Computed values

## ordered Mg0.5Hg0.5Te (I-42d, No. 122)
r2SCAN+rVV10 results
bulk modulus B: 41 GPa

## PbGa2Al3TaO11 (P6_3mc, No. 186)
DFT-r2SCAN results
bulk modulus B: 170 GPa

## BeAlF5 (C2/c, No. 15)
DFT-r2SCAN results
bulk modulus B: 52 GPa

## Ca2SnO4 (P-62m, No. 189)
DFT-r2SCAN results
bulk modulus B: 131 GPa
lab value: Ca2SnO4 (orthorhombic Pb2PtO4-type, Pbam): bulk modulus = 125 GPa (300 K, high-pressure synchrotron powder XRD)

## Ba3SrHgMn2O9 (P321)
r2SCAN+U results
bulk modulus B: 105 GPa

## Ti5NbC6 (C2/m)
DFT-r2SCAN results
bulk modulus B: 272 GPa

## MgBeS2 (Pna21)
DFT-r2SCAN results
bulk modulus B: 76 GPa

## ordered In0.2Al0.8As (I-4, No. 82)
r2SCAN+rVV10 results
bulk modulus B: 74 GPa